crystal & symmetry & system & theory & remark & result & lab value \\
\hline
MgCu2GeTe4 & I-4 & - & PET-OMat-S (machine-learned potential) & - & arithmetic mean of the Voigt and Reuss shear moduli 18.47 GPa; aggregate Young's modulus Y (VRH) 48.74 GPa; stiffness matrix element C11 60.99 GPa; stiffness matrix element C12 36.93 GPa; stiffness matrix element C13 37.24 GPa; stiffness matrix element C33 60.59 GPa & - \\
FeZnSn8 & C222, #21 & - & GGA-PBEsol & - & DOS near E_F (about ±0.2 eV) 0.532 states/eV per atom; spin polarisation of the electronic states near the Fermi level -14.05 %; maximum local spin moment 0.889 μB & - \\
BaFCl & P4/nmm & -1.5% biaxial strain in the (100) plane & AM05 & - & atomic volume 23.0 Å³ per atom & unstrained BaFCl (P4/nmm): volume = 23.25 Å³/atom (diffraction) \\
ZB gallium(III) arsenide & - & - & GGA-PBE & - & length of lattice vector a 5.768 angstrom; ρ_calc 5.007 g/cm³; mean nearest-neighbor separation 2.498 angstrom; minimum first-shell coordination distance d_min of As 2.498 angstrom; d_max from As to its first coordination shell 2.498 angstrom & a = 5.65 Å (unstrained), density = 5.32 g/cm³ (zincblende, 300 K) \\
NiWO4 & P2/c & -3% biaxial strain in the (100) plane & GGA-PBE & - & maximum local spin moment 1.539 μB & NiWO4 (P2/c): ordered moment = 2.25 μB (for Ni, by neutron diffraction, on a single crystal) \\
HfSi4Ge5 & Cm, #8 & - & GGA-PBE & - & atomic volume 23.6 Å³ per atom & - \\
tetragonal PbTiO3 & P4mm & +4.5% uniaxial strain along [110], other dimensions held & DFT-LDA & - & total energy per atom referenced to zero strain 21.56 meV/atom; applied uniaxial stress (σ > 0 for tension) 12.22 GPa & - \\
sodium metaphosphate & R-3c, #167 & - & DFT-LDA & doubtful & ρ_calc 4.395 g/cm³; mean nearest-neighbor separation 1.794 angstrom; average P-site bond length (6 nearest neighbors) 1.708 angstrom & NaPO3 (Pnma): density = 2.49 g/cm³ \\